Calculated properties

Within LDA, In6AlAs4Sb3 (space group Imm2, no. 44) ((001) biaxial strain, ε = -1%) is found to have a unit-cell edge length a of 4.326 Å, a lattice parameter b of 4.340 Å, a cell length c of 43.34 Å, a mass density of 5.636 g/cc, an average nearest-neighbor distance of 2.637 Å and a shortest In–neighbor distance in the first coordination shell of 2.622 Å.
MgZnGe2O4 (space group Cm, no. 8) was studied in r2SCAN, where its mass density equals 4.816 g/cc, its average nearest-neighbor distance equals 1.940 Å, its unit-cell edge length a equals 11.05 Å, its lattice parameter b equals 6.140 Å, its cell length c equals 6.093 Å and its conventional unit-cell parameter β equals 94.13 deg.
Within WC, L12 AgAu3 (space group Pm-3m) (remark: doubtful) is found to have a density of electronic states g(E) within roughly 0.2 eV on either side of the Fermi level of 0.259 states/eV per atom.
Cd2ZnS3 (space group P3m1) was studied in LDA, where its computed E_gap equals 1.1 eV.
Within PET-OMat-S (machine-learned potential), K2MoCl6 (space group Fm-3m) is found to have a V/N of 28 A^3/atom. Experiment gives it a volume of 26.55 Å³/atom (diffraction).
Within PET-MAD-S 1.6 (machine-learned potential), Ti5Al2C3 (space group R-3m) (-0.5% uniaxial strain along [0001]) is found to have a V/N of 13 A^3/atom.
Within rigid-ion Morse (force field), MgZnO2 (space group R-3m, no. 166) (+2% uniaxial deformation along [1-100]) (remark: without LO-TO splitting) is found to have a highest-frequency Γ mode without LO–TO splitting of 699 1/cm.
Within r2SCAN, NbRu (space group P-6m2) is found to have a density of electronic states g(E) within roughly 0.2 eV on either side of the Fermi level of 1.141 states/eV per atom and an average Fermi velocity of 4.131 10⁵ m/s.
Zn8S2Se3Te3 (space group Pmm2, no. 25) was studied in PBE, where its mass density equals 5.702 g/cc, its average nearest-neighbor distance equals 2.521 Å, its unit-cell edge length a equals 3.659 Å, its lattice parameter b equals 7.459 Å, its cell length c equals 12.88 Å and its average Zn-site bond length (first coordination sphere) equals 2.794 Å.
W4SSe6Te (space group Cm) (-2.25% biaxial strain in the (100) plane) was studied in GFN1-xTB (tight binding) (remark: doubtful), where its me* equals 0.48 m_e.
Within PBEsol, MgLu2S4 (space group Fd-3m) (started as I41/amd) is found to have a V/N of 23 A^3/atom. In the lab, it shows a volume of 23.44 Å³/atom (diffraction).
Within r2SCAN, K2TaSbO6 (space group P4/mmm) is found to have a formation enthalpy of -2.3 eV per atom.
SnSi3O8 (space group C2, no. 5) (constrained to the GeSi3O8 lattice) was studied in PBE, where its average nearest-neighbor distance equals 1.666 Å and its average distance from the Sn site to its 4 nearest neighbors equals 1.952 Å.
ZrCo3B2 (space group P6/mmm, no. 191) (+1% uniaxial deformation along [11-20]) was studied in PET-OMAD-S (machine-learned potential), where its V/N equals 10 A^3/atom. Measurements on unstrained ZrCo3B2 (P6/mmm) find a volume of 10.39 Å³/atom (diffraction).
HfTiB2 (space group P21/m) (+0.5% biaxial strain in the (001) plane) was studied in PBE, where its density of electronic states g(E) within roughly 0.2 eV on either side of the Fermi level equals 0.514 states/eV per atom, its strain energy per atom equals 0.631 meV atom⁻¹ and its mean in-plane normal stress in the tension-positive convention equals 2.155 GPa.
Within SCAN, ZrN (zirconium mononitride) (space group P63/mmc, no. 194) ((11-20) biaxial strain, ε = -1%) is found to have a V/N of 12 A^3/atom. As measured, unstrained ZrN (Fm-3m) has a volume of 11.99 Å³/atom (diffraction).